Simulation summary

| formula | space group | system | measured | theory | remark | result |
|---|---|---|---|---|---|---|
| 1T-niobium ditelluride | P$\bar{3}$m1 | - | NbTe2 (C2/m): volume 26.20 Å³/atom (diffraction) | vdW-DF-cx | - | volume 26 A^3/atom |
| Y$_2$TiO$_5$ (yttrium titanium oxide) | Pnma | - | - | HSE06 hybrid DFT | - | calculated smallest direct gap 3.94 eV |
| Cu2ZnGeTeSe3 | Cm | - | - | r2SCAN meta-GGA | - | mean free path above which phonons carry half of the heat at 300 K (Boltzmann transport, r²SCAN) 128.8 nm; four-phonon contribution to the total scattering rate of heat-carrying phonons at 300 K (r2SCAN) 12.6 % |
| Na$_2$Ni$_3$O$_5$ (sodium nickel oxide) | P$\bar{1}$ | temperature: 300 | - | Boltzmann equation in r²SCAN+U | - | mean relative phonon linewidth at 300 K (BTE, r2SCAN+U) 4.37 %; wave-like tunneling fraction of the lattice thermal conductivity at 300 K from the Boltzmann transport equation with r2SCAN+U 20.56 % |
| Nb$_3$GaC$_2$ (niobium gallium carbide) | P6$_3$/mmc | - | - | r2SCAN meta-GGA | - | r2SCAN resistivity of a square wire of width 8 nm at 300 K, including any spin-orbit correction 82.7 μΩ·cm; Drude relaxation time at 300 K (r2SCAN, with any spin-orbit correction) 11.8 fs; phonon-limited resistivity at 77 K from the Ziman formula (r2SCAN, including any spin-orbit correction) 6.23 μΩ·cm; bare plasma frequency from the r2SCAN functional, after any correction for spin-orbit effects 2.55 eV; (1/ρ)(dρ/dT) of the phonon-limited resistivity at 300 K in r2SCAN with any SOC correction 0.450 % per K; resistivity along the most resistive direction divided by that along the least resistive (r²SCAN, any spin-orbit correction included) 1.73 |
| NiNbO4 | I41md | - | - | Boltzmann equation in r²SCAN | without scattering by spins | ratio of κ$_L$ in the most conductive direction to that in the least conductive at 300 K (Boltzmann transport, r²SCAN) 1.34; lattice contribution to the thermal conductivity along the least conducting axis at 300 K, calculated by solving the BTE with the r²SCAN functional 5.25 W/(m·K); average κ$_L$ (r2SCAN, 300 K) 5.84 W/(m·K) |
| ordered Sr$_{0.25}$Ca$_{0.75}$O | C2/m | temperature: 300, grain: 20, mass of: Sr, mass: 54.9 | - | Boltzmann equation in r²SCAN+U, with Sr's mass set to 54.9 | - | average lattice thermal conductivity for a grain size of 20 nm at 300 K (BTE, r2SCAN+U, atomic mass of one element changed) 4.81 W/(m·K) |
| SrZnOSe | P63mc | temperature: 600 | - | Boltzmann equation in r²SCAN | - | average phonon broadening relative to mode frequency at 600 K from the BTE with the r2SCAN functional 3.50 % |
| Sc3TaN4 | P2/c | - | - | r2SCAN meta-GGA | - | modulus of rigidity 182 GPa; Young modulus 438 GPa |
| MgCd$_2$ZnSe$_4$ (magnesium cadmium zinc selenide) | I$\bar{4}$ | - | - | strained cells' stresses (r²SCAN+rVV10) | - | P-wave modulus M as provided to AMSET 80 GPa |
| HgZnSn$_2$As$_4$ (mercury zinc tin arsenide) | I$\bar{4}$ | temperature: 300 | - | HSE06+D3 | - | four-phonon scattering fraction for heat-carrying phonons at 300 K (BTE, HSE06) 25.4 %; phonon mean free path at 50% cumulative lattice thermal conductivity at 300 K (BTE, HSE06) 86.4 nm |
| HgZn$_2$Se$_3$ (mercury zinc selenide) | Cc | - | - | HSE06 hybrid DFT | - | calculated smallest direct gap 1.39 eV |
| Y$_3$In$_5$O$_{12}$ (yttrium indium oxide) | Ia$\bar{3}$d | - | - | HSE06 hybrid DFT | - | calculated band gap 3.5 eV |
| CaCd$_2$O$_3$ (calcium cadmium oxide) | Cmcm | - | - | AMSET without the carriers' screening of phonons (r²SCAN's bands fitted to HSE06's, with spin-orbit coupling) | - | μ$_p$ at 900 K from AMSET 2 cm²/Vs; p-type PF_max (AMSET, 900 K) 8.9 μW/(cm K²); Seebeck coefficient calculated with AMSET at 900 K and a hole concentration of 10¹⁹ cm⁻³ 573 μV K⁻¹; dimensionless figure of merit at 900 K, optimized over hole concentration, for an assumed phonon thermal conductivity 0.59; hole mobility μ$_h$ at 900 K along the second-highest-mobility axis (AMSET) 0.0 cm²/Vs; 1/τ$_{POP}$ (holes, pure crystal, 900 K) 707.9 per ps |
| Na$_2$AuP (sodium gold phosphide) | Cmcm | - | - | perturbation theory (r²SCAN) | - | electronic dielectric constant supplied to AMSET 11.3 |
| ordered AlAs$_{0.875}$P$_{0.125}$ | F$\bar{4}$3m | - | - | r²SCAN+rVV10 | - | K$_0$ 79 GPa |
| GeSeS | P2$_1$/c | - | - | BSE on r²SCAN | - | linear dichroism in S K-edge XAS 0.46 Mb; BSE core-exciton binding energy of the first S K-edge peak 0.9 eV |
| MgCoF$_6$ (magnesium cobalt fluoride) | R$\bar{3}$ | temperature: 300 | - | Boltzmann equation in PET-OMat, on a structure that the potential relaxed and DFT didn't | without scattering by spins | directionally averaged lattice contribution to the thermal conductivity at 300 K (MLFF + BTE) 5.15 W/(m·K); κ$_{ph}$ at 300 K along the most thermally conductive direction, from the BTE using a machine learning potential (MLP) 6.18 W/(m·K); Boltzmann-transport lattice thermal conductivity κ$_l$ along the poorest-conducting direction at 300 K from a machine-learned force field 4.64 W/(m·K); lattice thermal conductivity anisotropy ratio κ$_{max}$/κ$_{min}$ at 300 K (BTE, machine-learned potential) 1.33; average lattice thermal conductivity without isotope scattering at 300 K from the Boltzmann transport equation with a machine-learned interatomic potential 5.16 W/(m·K); lattice thermal conductivity along the a axis at 300 K from the Boltzmann transport equation with a machine learning interatomic potential 4.64 W/(m·K) |
| ZrNiAl-type LaPtSn | - | - | - | GGA-PBEsol | - | net spin moment 0.0 μB/atom |
| strontium aluminate | P2$_1$/m | (010) face | - | r2SCAN meta-GGA | - | E$_{vac}$ − E$_{VBM}$ 5.0 eV |
| TmRuPO | P4/nmm | - | - | HSE06 hybrid DFT | 4f moments left out | net spin moment 0.0 μB/atom |
| Ag$_2$ZrF$_7$ (silver zirconium fluoride) | C2/c | - | - | r²SCAN+rVV10 | - | mass density 6.25 g cm⁻³; decomposition energy (negative if stable) 5 meV atom⁻¹; energy of cohesion 4.55 eV per atom |
| B33 HfPt | Cmcm | - | HfPt (Pm-3m): volume 16.85 Å³/atom (diffraction) | r2SCAN meta-GGA | - | volume 19 A^3/atom |
| CuZn5 | P-62m | - | - | r²SCAN+rVV10 | - | mass density 8.18 g cm⁻³; decomposition energy (negative if stable) -1 meV atom⁻¹; energy of cohesion 2.16 eV per atom; electronic DOS g(E$_F$) 0.16 per eV per atom |
| MnAl2Si | P63/mmc | - | - | r2SCAN meta-GGA | - | CIELAB chroma C*$_{ab}$ 5; CIELAB lightness 68; CIELAB a* 2; b* -4.4; lowest plasma energy ħω_p over all polarisations 1.90 eV; principal plasma energy ratio ħω_p,mid/ħω_p,max 0.75 |
| La$_3$GdO (lanthanum gadolinium oxide) | Pm$\bar{3}$m | - | - | Boltzmann equation in r²SCAN | without scattering by electrons or spins; metallic, and in good metals electrons carry most of the heat; the lattice part leaves out scattering by electrons, so may be too high | electronic thermal conductivity at 300 K from the Wiedemann–Franz law (PBEsol) 16.00 W/(m·K); ratio of κ$_L$ in the most conductive direction to that in the least conductive at 300 K (Boltzmann transport, r²SCAN) 1.00; lattice contribution to the thermal conductivity along the least conducting axis at 300 K, calculated by solving the BTE with the r²SCAN functional 7.17 W/(m·K); average κ$_L$ (r2SCAN, 300 K) 7.17 W/(m·K) |
| sodalite-type tetracalcium trialuminate | - | - | - | r²SCAN+rVV10 | - | ΔH$_f$ -3.3 eV per atom |
| Ti$_3$WC$_4$ (titanium tungsten carbide) | I4/mmm | - | - | the Boltzmann equation for a metal (on r²SCAN's electron-phonon coupling, with PBEsol's spin-orbit correction) | - | electronic mean free path ℓ at T = 300 K 4.9 nm; phonon contribution to the electrical resistivity at 300 K 28.17 μΩ·cm; r2SCAN resistivity of a square wire of width 8 nm at 300 K, including any spin-orbit correction 33.1 μΩ·cm; Drude relaxation time at 300 K (r2SCAN, with any spin-orbit correction) 6.4 fs; resistivity along the most resistive direction divided by that along the least resistive (r²SCAN, any spin-orbit correction included) 1.38; phonon-limited resistivity at 300 K along the most conductive direction (r2SCAN, with any spin-orbit correction) 25.58 μΩ·cm |
| potassium dimolybdate | P$\bar{1}$ | - | - | r2SCAN meta-GGA | - | mass density 3.61 g cm⁻³; decomposition energy (negative if stable) -20 meV atom⁻¹; energy of cohesion 5.24 eV per atom |
| ScZnAl2 | P4/mmm | - | - | r2SCAN meta-GGA | - | mass density 4.07 g cm⁻³; decomposition energy (negative if stable) 3 meV atom⁻¹; energy of cohesion 3.62 eV per atom; electronic DOS g(E$_F$) 0.29 per eV per atom |
| Pr$_6$OsO$_{12}$ (praseodymium osmium oxide) | R$\bar{3}$ | (0001) face | - | r2SCAN meta-GGA | - | surface energy σ 0.8 J m⁻² |
| silicon monoselenide | Pnma | - | - | r²SCAN+rVV10 | - | calculated band gap 0.1 eV |